Calculated properties

Be₂Hg₂STe₃ (No. 25) was studied in DFT (r2SCAN), where its calculated energy band gap equals 0.54 eV.
Within AM05, Pb4Cd2Se3Te3 (Cm) (remark: doubtful) is found to have an electron effective mass of 0.19 m0.
Within DFT (PBEsol), GaAl3P3As (Pm) is found to have a calculated direct band gap of 1.336 eV.
Within optB86b-vdW, BaCaFeO₅Sr (No. 44) (at 4 GPa) is found to have an electronic density of states near the Fermi level (within about 0.2 eV) of 0.376 states/eV per atom, a spin polarization near the Fermi level of -85.93 % and a maximum local spin moment of 1.885 μB.
BiLaO₂Se (No. 11) (-1.5% uniaxial strain along [001]) was studied in DFT (r2SCAN), where its static dielectric constant ε0 equals 27.6.
NiRhSb (No. 129) was studied in AM05, where its electronic density of states near the Fermi level (within about 0.2 eV) equals 0.163 states/eV per atom.
Within DFT (r2SCAN), Rb₂SiTe₄Zn (No. 121) is found to have a heat of formation of -0.75 eV atom⁻¹.
Within DFT (r2SCAN), wurtzite OZn (No. 186) (-1% uniaxial strain along [1-100]) is found to have a lowest ω_opt(Γ) (< 0 if imaginary) of 90.43 cm⁻¹, a κl,avg (300 K) of 49.65 W/m·K, a lattice thermal conductivity perpendicular to the c axis at 300 K of 47.73 W/m·K, a κL along the c axis at 300 K of 53.48 W/m·K and an average κL at 300 K (isotopically pure) of 55.33 W/m·K. Experimentally, unstrained OZn (P63mc) has a thermal conductivity of 60 W/(m K) (300 K) and a thermal conductivity of 54 W/(m K) (single crystal, along c, 300 K). Experimentally, unstrained OZn (wurtzite, P63mc) has a thermal conductivity of 60 W/(m K) (in the basal plane).
Within HISS+SOC, NiO₆SrTe (No. 149) is found to have a calculated energy band gap of 4.11 eV.
Within DFT (PBEsol), ScAl5N6 (P-4m2) is found to have a n∞ (orientational average) of 2.262 and a linear birefringence (e-ray index minus o-ray index) of 0.011.
Within hybrid DFT (HSE06), BaSrTe2 (R-3m) is found to have a calculated direct band gap of 2.971 eV.
VMnAs (P4/nmm) was studied in DFT (PBEsol), where its heat of formation equals -0.30 eV atom⁻¹.
Within DFT (PBEsol), CaN₂Ti (No. 129) (on the lattice of CaHfN2) is found to have a calculated energy band gap of 0.84 eV.
PtZnAgSb (F-43m) was studied in vdW-DF3-opt2, where its average volume per atom equals 18.0 Å³ per atom.
Within HISS+SOC, ordered Mg₀.₅Zn₁.₅Cu (No. 191) is found to have an electronic density of states near the Fermi level (within about 0.2 eV) of 0.217 states/eV per atom.
Within hybrid DFT (HSE06), Al₂As₃B (No. 156) (+1% uniaxial strain along [0001]) is found to have a calculated energy band gap of 1.22 eV.
Within DFT (PBEsol), AlGaO₃ (No. 155) is found to have an average volume per atom of 9.1 Å³ per atom.
Within DFT (r2SCAN), Ag₂CaS₂ (No. 141) is found to have a heat of formation of -1.02 eV atom⁻¹.
Cu₂O₅Sr₃ (No. 71) was studied in MACE-MPA-0 (machine-learned potential), where its bulk modulus K equals 102 GPa.
BaCo₂O₆ (No. 162) was studied in DFT (LDA), where its calculated energy band gap equals 0.00 eV.
Within DFT (PBEsol), InSc₂Te (No. 160) is found to have a heat of formation of -0.67 eV atom⁻¹.
IrSi₂Ti (No. 26) was studied in PET-OMat-S (machine-learned potential), where its bulk modulus K equals 173 GPa.
AlAu₄Ca₂GaMg₂ (No. 21) (-4.5% biaxial strain in the (010) plane) was studied in PET-OMat-S (machine-learned potential), where its lowest ω_opt(Γ) (< 0 if imaginary) equals 24.06 cm⁻¹.
AuTa₂ (No. 69) was studied in hybrid DFT (HSE06), where its electronic density of states near the Fermi level (within about 0.4 eV) equals 0.499 states/eV per atom.
Hf₃NTi (No. 221) was studied in SevenNet-0 (machine-learned potential), where its polycrystalline longitudinal sound velocity equals 4.660 km s⁻¹, its isotropic aggregate VS equals 2.105 km s⁻¹ and its ΘD (elastic) equals 269.4 K.
Within HLE16, K₂S₄SnSr (No. 121) (-3% biaxial strain in the (001) plane) is found to have a calculated direct band gap of 3.151 eV.
Ca2PH (P-3m1) was studied in DFT (LDA), where its heat of formation equals -0.77 eV atom⁻¹.
AgS₄Sr₂Y (No. 10) was studied in SevenNet-l3i5 (machine-learned potential), where its bulk modulus K equals 58 GPa.
Within DSH, BrLaO (No. 129) is found to have a calculated direct band gap of 6.354 eV. In the lab, it shows a band gap of 5.35 eV (powder, diffuse reflectance).
BKNa₂P₂ (No. 139) was studied in DFT (r2SCAN), where its heat of formation equals -0.49 eV atom⁻¹.
C₂TaV (No. 99) was studied in BEEF-vdW, where its electronic density of states near the Fermi level (within about 0.4 eV) equals 0.496 states/eV per atom.
Within DFT (r2SCAN), Al₂CO (No. 122) is found to have a lattice parameter a of 4.409 Å, a unit-cell edge length c of 9.173 Å, a ρ of 3.054 g/cm3 and an average nearest-neighbor distance of 1.922 Å. As measured, Al2CO (wurtzite, P63mc) has a density of 3.09 g/cm³ (X-ray density).